MACE-MPA-0 (machine-learned potential) predicts that the Co-Ir-Al compound CoIrAl5 (space group Cm) (remark: without LO-TO splitting) has a highest-frequency Γ mode without LO–TO splitting of 370 1/cm. PET-OMAD-S (machine-learned potential) gives AlInAsSb (space group R3m) (uniaxial strain ε = -1.5% along [0001]) (remark: without LO-TO splitting) a highest-frequency Γ mode without LO–TO splitting of 347 1/cm. PBEsol gives InLiO (indium lithium oxide) (space group P4/mmm) ((001) plane strained biaxially by +1.5%, remaining dimensions unchanged) (remark: without LO-TO splitting) a highest-frequency Γ mode without LO–TO splitting of 363 1/cm. PET-OMat-S (machine-learned potential) predicts that Na3TaS4 (space group I-43m) (remark: without LO-TO splitting) has a highest-frequency Γ mode without LO–TO splitting of 424 1/cm. PBE+D3(BJ) predicts that Au2IBr (space group I4_1md) (remark: without LO-TO splitting) has a highest-frequency Γ mode without LO–TO splitting of 221 1/cm. PBE predicts that Hg2SeTe (space group P-4m2) (fixed Cd2SeTe cell) (remark: without LO-TO splitting) has a highest-frequency Γ mode without LO–TO splitting of 142 1/cm. PBEsol gives the Ir-Cu compound IrCu (space group Pm-3m) (remark: without LO-TO splitting) a highest-frequency Γ mode without LO–TO splitting of 252 1/cm. vdW-DF-C09 predicts that zinc-blende GaBi (space group F-43m) (on the lattice of GaSb) (remark: without LO-TO splitting) has a highest-frequency Γ mode without LO–TO splitting of 215 1/cm. PET-OMat-S+D3(BJ) (machine-learned potential) predicts that Ga8Te2Se3S3 (space group P3m1) (remark: without LO-TO splitting) has a highest-frequency Γ mode without LO–TO splitting of 311 1/cm. PBEsol predicts that LiBiO3 (lithium bismuth oxide) (space group P2_1/c) (fixed LiNbO3 cell) (remark: without LO-TO splitting) has a highest-frequency Γ mode without LO–TO splitting of 747 1/cm. PBE gives RhIrAl2 (space group P4/mmm) (remark: without LO-TO splitting) a highest-frequency Γ mode without LO–TO splitting of 329 1/cm. PET-OMat-S (machine-learned potential) gives the Ru-Cu-Ni compound RuCuNi (space group I4mm) (remark: without LO-TO splitting) a highest-frequency Γ mode without LO–TO splitting of 254 1/cm. PBEsol predicts that ScInN2 (scandium indium nitride) (space group R-3m) ((10-10) plane strained biaxially by +2%, remaining dimensions unchanged) (remark: without LO-TO splitting) has a highest-frequency Γ mode without LO–TO splitting of 545 1/cm. PBE predicts that CdZnS2 (cadmium zinc sulfide) (space group P3m1) (remark: without LO-TO splitting) has a highest-frequency Γ mode without LO–TO splitting of 309 1/cm. SevenNet-l3i5 (machine-learned potential) gives CsCl-type CoTi (remark: without LO-TO splitting) a highest-frequency Γ mode without LO–TO splitting of 117 1/cm. PET-OMAD-S (machine-learned potential) gives In6P5As (space group Pm) (remark: without LO-TO splitting) a highest-frequency Γ mode without LO–TO splitting of 329 1/cm. rev-vdW-DF2 predicts that InTe (indium telluride) (space group P6_3/mmc) (remark: without LO-TO splitting) has a highest-frequency Γ mode without LO–TO splitting of 197 1/cm. PBE gives Ge3Si (space group P-6m2) (remark: without LO-TO splitting) a highest-frequency Γ mode without LO–TO splitting of 441 1/cm. PBEsol predicts that InScO3 (indium scandium oxide) (space group R-3) (remark: without LO-TO splitting) has a highest-frequency Γ mode without LO–TO splitting of 616 1/cm. r2SCAN gives In2GaSb3 (indium gallium antimonide) (space group I-4m2) (remark: without LO-TO splitting) a highest-frequency Γ mode without LO–TO splitting of 204 1/cm. r2SCAN gives Si-III (1.5 GPa) (remark: without LO-TO splitting) a highest-frequency Γ mode without LO–TO splitting of 473 1/cm. As measured, Si (diamond cubic, Fd-3m) at ambient pressure has a highest zone-centre phonon of 520.4 cm⁻¹ (Raman spectroscopy). PET-OMat-S (machine-learned potential) gives Al2AsSb (space group P3m1) (+3% uniaxial strain along [1-100]) (remark: without LO-TO splitting) a highest-frequency Γ mode without LO–TO splitting of 340 1/cm. PBEsol predicts that Bi2O2Se (space group I4/mmm) (remark: without LO-TO splitting) has a highest-frequency Γ mode without LO–TO splitting of 433 1/cm. GFN1-xTB (tight binding) gives Al3P2As (space group P3m1) (remark: without LO-TO splitting) a highest-frequency Γ mode without LO–TO splitting of 414 1/cm. SevenNet-0+D3(BJ) (machine-learned potential) gives H12CuGeN2O6 (space group P-1) (remark: doubtful: it relaxed to a cell whose proportions differ from the given one's by over 8%; without LO-TO splitting) a highest-frequency Γ mode without LO–TO splitting of 3438 1/cm. PET-OMat-S (machine-learned potential) gives CrTi2ZrN4 (space group P2/m) (remark: without LO-TO splitting) a highest-frequency Γ mode without LO–TO splitting of 614 1/cm. PBEsol predicts that cubic Ag2O (remark: without LO-TO splitting) has a highest-frequency Γ mode without LO–TO splitting of 566 1/cm. In the lab, it shows a highest zone-centre phonon of 540 cm⁻¹ (powder, 300 K, far-infrared absorption). ADP (force field) gives hcp Cu ((11-20) plane strained biaxially by +2.4%, remaining dimensions unchanged) (remark: without LO-TO splitting) a highest-frequency Γ mode without LO–TO splitting of 228 1/cm. PBEsol predicts that YNbO4 (yttrium niobium oxide) (space group P-4m2) (remark: without LO-TO splitting) has a highest-frequency Γ mode without LO–TO splitting of 648 1/cm. When YNbO4 (M fergusonite (monoclinic), C2/c) is measured, the highest zone-centre phonon is 832 cm⁻¹ (Raman-active modes only, Raman spectroscopy). PW91 predicts that NaLiC2 (sodium lithium carbide) (space group Imm2) ((010)-plane biaxial strain: +3%) (remark: without LO-TO splitting) has a highest-frequency Γ mode without LO–TO splitting of 1878 1/cm. PET-OMAD-S (machine-learned potential) predicts that Ta2NbCN2 (space group P-6m2) (remark: without LO-TO splitting) has a highest-frequency Γ mode without LO–TO splitting of 654 1/cm. PBEsol gives YLuO3 (yttrium lutetium oxide) (space group R32) (remark: without LO-TO splitting) a highest-frequency Γ mode without LO–TO splitting of 591 1/cm.